Computed values

## K$_{8}$SeS$_{3}$ in Pm$\bar{3}$m
r²SCAN results
G$_{H}$: 9.52 GPa
Young's modulus E in the Hill approximation: 24.59 GPa
alloy formation enthalpy from the Fm$\bar{3}$m parent compounds K$_{2}$Se and K$_{2}$S: 2.372 meV/atom
Poisson's ratio (Voigt–Reuss–Hill average): 0.291
longitudinal sound velocity v$_{l}$ (polycrystalline): 4.085 km s⁻¹
polycrystalline transverse sound velocity: 2.216 km s⁻¹

## CuBiOTe(100) slab in P4/nmm, 6.1 Å film
MACE-MPA-0 (machine-learned potential) results
surface energy σ: 0.31 J/m^2

## PbCd5Se2S3Te in Cm
GGA-PBEsol results
calculated density: 5.525 g/cm^3
mean nearest-neighbor separation: 2.597 Å
unit-cell edge length a: 14.63 Å
lattice parameter b: 4.290 Å
unit-cell parameter c: 12.25 Å
lattice parameter β (conventional cell): 115.9 deg

## W$_{2}$S$_{3}$Se, 2D sheet
GGA-PBEsol results
unit-cell edge length a: 3.177 Å
lattice parameter b: 5.497 Å
vertical distance between the top and bottom atoms: 3.291 Å

## ZrN in P63/mmc, Ti substituting for Zr, 1 in 18
GGA-PBEsol results
DOS within ~0.4 eV of E$_{F}$: 0.274 states/eV per atom

## Ag$_{5}$HgSn$_{2}$ in Pm, Pb$_\text{Ag}$ center (site 5 of 5), 20% Pb
GGA-PBEsol results
DOS within ~0.4 eV of E$_{F}$: 0.364 states/eV per atom

## Cu2Al3 in P-3m1, (10-10) surface, 14.4 Å film
DFT-LDA results
remark: doubtful: the k-mesh, or the interpolation on it, may be too coarse
DOS within ~0.2 eV of E$_{F}$: 0.305 states/eV per atom

## NiFe(11$\bar{2}$0) slab in P$\bar{6}$m2, 4.9 Å film
MEAM (force field) results
surface energy σ: 2.14 J/m^2

## SrZrO3 in Pnma, (100) surface, 11.6 Å film
PW91 results
remark: doubtful: it includes the strain energy of another functional's geometry
surface energy σ: 1.23 J/m^2

## SnO, 2D sheet
HSE results
calculated band-gap energy: 3.35 eV

## MgHg$_{2}$S$_{3}$(11$\bar{2}$0) slab in P3m1, 6.2 Å film
LAK results
valence band maximum below the vacuum level: 6.05 eV

## MgZn$_{2}$O$_{3}$ in P3m1, V$_\text{O}^{×}$ center (site 5 of 6), 36-atom cell
HSE06@PBE results
calculated maximum gap around the Fermi energy: 2.719 eV
calculated HOMO-LUMO energy gap ΔE$_{HL}$: 2.719 eV
lab value: MgZn2O3 (alloy, P63mc): band gap = 3.99 eV (film, optical transmission)